Calculated properties

With PBE+D3(BJ), we obtain for hcp Cu in P6_3/mmc a volume of 11.4 Å3/atom. Experiment gives Cu (Fm-3m) a volume of 11.81 Å³/atom (diffraction). With GGA-PBEsol, we obtain for VPb3 in Pm-3n a volume of 25.8 Å3/atom. Calculations on MgF2 in Pbcn with CHGNet 0.3.0 (machine-learned potential) yield a volume of 11.2 Å3/atom. Experiment gives MgF2 (P42/mnm) a volume of 10.73 Å³/atom (diffraction). Calculations on Li2NbBiO6 in R-3 ((0001) plane strained biaxially by +0.8%) with GGA-PBEsol yield a volume of 11.3 Å3/atom. With r2SCAN meta-GGA, we obtain for ordered In0.2Ga0.8P in I-4 a volume of 21.5 Å3/atom. Calculations on ordered Cd0.5Zn0.5S in P-6m2 with rev-vdW-DF2 yield a volume of 26.1 Å3/atom. Calculations on ordered Ba0.5Sr0.5ZrO3 in P4/mmm with DFT-LDA yield a volume of 14.1 Å3/atom. With PET-OMat-S (machine-learned potential), we obtain for Hf2SiN4 in Imma a volume of 11.7 Å3/atom. Calculations on Ba2PbZr3O9 in P4/mmm (at 5 gigapascals) with GGA-PBE yield a volume of 14.5 Å3/atom. With GGA-PBE, we obtain for IrSn2 in Fm-3m a volume of 22.2 Å3/atom. When it is measured, the volume is 21.22 Å³/atom (diffraction). With PBE+D3(BJ), we obtain for Re2SSe3 in P-3m1 a volume of 18.4 Å3/atom. Calculations on CdS in P6_3mc with GGA-PBEsol yield a volume of 24.8 Å3/atom. In experiments on CdS (F-43m), the volume is 24.81 Å³/atom (diffraction).